Simulation summary

Task: estimate the r2SCAN result for a Sn atom occupying an Al lattice site (next to 4 Pt) in Al3CuPt2 (P-4m2) (1 of 12 replaced).
Answer: D(E) averaged from about 0.4 eV below to about 0.4 eV above E_F 0.375 states/eV per atom

Task: estimate the r2SCAN result for InHg2CsTe4 (I222).
Answer: unit-cell parameter a 7.376 Å, b 9.238 Å and lattice parameter c 9.838 Å

Task: estimate the SOGGA11 result for BeSiP2 (Pmn21).
Answer: bulk modulus 97 GPa

Q: What does HSE06 give for Si substituting for O (4-fold site) in tetragonal SrTiO3 (I4/mcm) (1 in 24)?
A: The calculated maximum gap around the Fermi energy is 1.550 eV, the calculated electronic gap between occupied and empty levels is 1.550 eV, the total spin moment per cell is 2 μB and the largest local magnetic moment (spin contribution) is 0.663 μB.
Measurements on SrTiO3 (perovskite, I4/mcm) find a band gap of 3.25 eV (single crystal, 8 K, time-gated photoluminescence).

Task: estimate the mTASK result for AuSrP(11-20) surface (P63/mmc) (8.6 Å slab).
Answer: ionisation energy 3.09 eV

Task: estimate the r2SCAN+SOC result for AuPd2Ba (R-3m).
Answer: D(E) averaged from about 0.2 eV below to about 0.2 eV above E_F 0.339 states/eV per atom and average band velocity magnitude at E_F 8.222 10⁵ m/s

Task: estimate the LDA result for L12 Ru3Nb(3 1 1) surface (3.5 Å slab).
Answer: work function 4.17 eV

Task: estimate the HSE06 result for a P atom occupying a C lattice site (next to 3 Ta and 3 V) in V2Ta3C5 (C2/m) (1 of 15 replaced).
Answer: substitution energy 0.83 eV

Q: What does LDA give for a Sb atom occupying a Bi lattice site in BiScCa2O6 (P21/c) (1 of 4 replaced) (remark: doubtful: it includes the strain energy of another functional's geometry)?
A: The substitution energy is -2.46 eV.

Q: What does r2SCAN give for a neutral Zn-on-Ga antisite (site 3 of 3) in Ba2ZnGa4Ge3 (P-4m2) (30-atom cell)?
A: The mean radial displacement of the defect's first coordination shell (positive outward) is -0.031 Å and the maximum host-atom displacement is 0.072 Å.

Q: What does PET-OMAD-S (machine-learned potential) give for ordered Al0.5Ga0.5B2 (Immm)?
A: The enthalpy of mixing ΔH_mix from the P6/mmm end members AlB2 and GaB2 is 22.20 meV per atom.

Task: estimate the HISS result for the (010) surface of Ru4Ni (Immm) (7.4 Å film).
Answer: D(E) averaged from about 0.2 eV below to about 0.2 eV above E_F 0.829 states/eV per atom

Task: estimate the r2SCAN result for ordered Mg0.4Cd0.3Hg0.3S0.2Se0.8 (Pm).
Answer: average electron effective mass 0.11 m0

Q: What does r2SCAN give for BiSc5Te4(0 1 0) surface (Immm) (11.7 Å slab)?
A: The work function is 3.51 eV.

Task: estimate the r2SCAN+D3(BJ)-ATM result for Rh2Sn3 (P63/mmc).
Answer: D(E) averaged from about 0.2 eV below to about 0.2 eV above E_F 0.351 states/eV per atom

Task: estimate the r2SCAN result for Al5Co2Ta (I4/mmm).
Answer: cell volume per atom 13.5 Å^3/atom